Simulation summary

Q: What does r2SCAN+D3(BJ) give for Ag1 O4 P1 Zn1 (I-4, tetragonal) (-0.8% biaxial strain in the (001) plane)?
A: The static dielectric constant κ is 6.6.

Q: What does r2SCAN give for B2Si3GeP2 (C2) (remark: doubtful)?
A: The effective mass of electrons is 0.33 m₀.

Q: What does PET-MAD-S 1.6 (machine-learned potential) give for Ag1 Cu2 S4 Si1 (I-42m, tetragonal)?
A: The volume per atom is 18.7 Å³ per atom.

Task: estimate the r2SCAN result for K1 Rb1 Se1 (P4_2/mmc, tetragonal).
Answer: ρ 2.759 g/cm^3, mean nearest-neighbour distance 3.414 Å, length of lattice vector a 5.577 Å, cell parameter along the c axis 7.877 Å and average of the 8 shortest interatomic distances from the Se site 3.414 Å

Q: What does TM give for YHCl2 (P63/mmc)?
A: The reciprocal of the direction-averaged inverse hole effective mass is 1.535 m₀.

Q: What does PBEsol on HSE06 bands+SOC give for Al1 H1 Rb1 Sb1 (R3m, rhombohedral)?
A: The electron mobility (directional average, 300 K) is 35.90 cm2/V·s, the electron mobility perpendicular to the c axis at 300 K is 51.57 cm2/V·s, the c-axis electron mobility at 300 K is 4.541 cm2/V·s, the one-third of the trace of the hole mobility tensor at 300 K is 86.99 cm2/V·s, the in-plane (ab) hole mobility at 300 K is 130.4 cm2/V·s and the hole mobility parallel to c at T = 300 K is 0.179 cm2/V·s.

Task: estimate the rVV10 result for Br6 Pb2 Sn1 (R-3m, rhombohedral) (remark: without LO-TO splitting).
Answer: highest Γ-point phonon frequency 153 cm-1

Task: estimate the HSE06 result for Ge1 Zn2 (Fm-3m, cubic).
Answer: frequency of the lowest Γ-point optical mode (negative values denote imaginary frequencies) 131.7 cm-1

Q: What does PET-OMat-S (machine-learned potential) give for Ag1 Pd5 Te1 (P4/mmm, tetragonal)?
A: The C44 is 54.14 GPa, the Voigt-Reuss-Hill Poisson ratio ν_VRH is 0.372, the polycrystalline longitudinal elastic wave velocity vl is 4.080 km s⁻¹, the transverse sound velocity vt of the polycrystalline aggregate is 1.842 km s⁻¹ and the Debye characteristic temperature from elastic data is 237.8 K.

Task: estimate the r2SCAN result for Ta2Nb7 (C2/m) (-1% biaxial strain in the (100) plane).
Answer: frequency of the lowest Γ-point optical mode (negative values denote imaginary frequencies) 81.63 cm-1

Task: estimate the PBEsol result for F6 K1 Rb1 Zr1 (P312, trigonal).
Answer: frequency of the lowest Γ-point optical mode (negative values denote imaginary frequencies) 26.51 cm-1, ⟨ε∞⟩ 1.925, zero-frequency electronic refractive index (directional average) 1.387 and birefringence (ne − no) -0.030

Q: What does HSE06 give for Al1 Br4 Cu1 (I-4, tetragonal)?
A: The calculated bandgap is 4.14 eV.
Experimentally, Al1 Br4 Cu1 (P-42c) has an optical gap of 4.39 eV (powder, diffuse reflectance onset).